At the DFT-r2SCAN level, face-centered cubic iridium ((001) biaxial strain, ε = +3%) shows a resistivity from phonons at 300 K (in the basal plane) of 6.149 μΩ cm, a resistivity from phonons at 300 K (along c) of 6.579 μΩ cm, an electron-phonon coupling constant λ of 0.527 and an electrons' mean free path at 300 K of 6.549 nm. In experiments on unstrained Ir (Fm-3m), the resistivity is 5.3 μΩ cm (298 K, near room temperature) and the electron–phonon coupling constant is 0.34 (by McMillan's formula, inverted McMillan formula from Tc and the Debye temperature). In experiments on unstrained Ir (ccp, Fm-3m), the resistivity is 4.71 μΩ cm (273 K).